Compound  Space group  Case  Method  Remark  Result  experiment
Ta  Pm-3n  -  DFT (r2SCAN)  -  mean atomic volume 18.5 Å3/atom  Ta (P-421m): volume 18.44 Å³/atom (295 K, diffraction)
Mn₄ZrHf  No. 216  uniaxial [110] strain of +1%  hybrid DFT (HSE06)  doubtful  E_strained − E_unstrained 0.985 meV atom⁻¹; applied uniaxial stress (σ > 0 for tension) 1.684 GPa  -
BaCsSbBr₆  No. 149  -  PET-OMAD-S (machine-learned potential)  without LO-TO splitting  highest phonon wavenumber at q = 0 (without LO–TO splitting) 158 1/cm  -
VTa₄C₂N₃  No. 156  -  SevenNet-0 (machine-learned potential)  -  bulk modulus K 273 GPa  -
Pb₂HgBr₄  No. 12  -  hybrid DFT (HSE06)  -  average electron effective mass 0.25 m_0  -
LiLuPtSn  F-43m  -  hybrid DFT (HSE06)  -  formation energy per atom -1.05 eV atom⁻¹  -
cadmium metaborate  No. 66  uniaxial [100] strain of -0.8%  hybrid DFT (HSE06)  -  calculated direct gap E_g,dir 4.903 eV  -
zinc-blende gallium(III) nitride  No. 216  (110) in-plane biaxial strain of -3%, no out-of-plane cell relaxation  PBEsol+D3(BJ)  -  E_strained − E_unstrained 36.05 meV atom⁻¹; average in-plane stress (tensile positive) -16.89 GPa  -
V₃Ti₃C₅N  No. 123  -  optB88-vdW  -  density of states within about 0.4 eV of the Fermi energy 0.487 states/eV per atom  -
AlLaTe₂  No. 6  uniaxial [001] strain of -3.6%  SCAN0  -  calculated direct gap E_g,dir 1.543 eV  -
Au₃AgPd₄  No. 166  -  DFT (LDA)  -  calculated band gap 0.00 eV  -
ZnNbI₄  No. 12  -  rev-vdW-DF2  doubtful: it includes the strain energy of another functional's geometry  formation energy per atom -0.62 eV atom⁻¹  -
CdZn3S4  Amm2  -  DD-r2SCANH  -  calculated band gap 3.39 eV  Cd0.25Zn0.75S (alloy, P63mc): band gap 3.2 eV (film, optical absorption)
CuIn₂Co  No. 123  -  SCAN  not the ground state  density of states within about 0.2 eV of the Fermi energy 0.378 states/eV per atom; average electron speed at the Fermi level 5.728 10⁵ m/s; spin polarization around the Fermi energy -42.18 %; highest spin moment of any atom 1.267 Bohr magnetons  -
copper(I) dicyanamide  No. 63  (010) in-plane biaxial strain of +2%, no out-of-plane cell relaxation  rVV10  doubtful: it relaxed to a cell whose proportions differ from the given one's by over 8%  E_strained − E_unstrained 2.007 meV atom⁻¹; average in-plane stress (tensile positive) 1.462 GPa  -
Al₂Ga₂In₃N₇  No. 119  -  DFT-PBEsol  -  bulk modulus K 166 GPa  -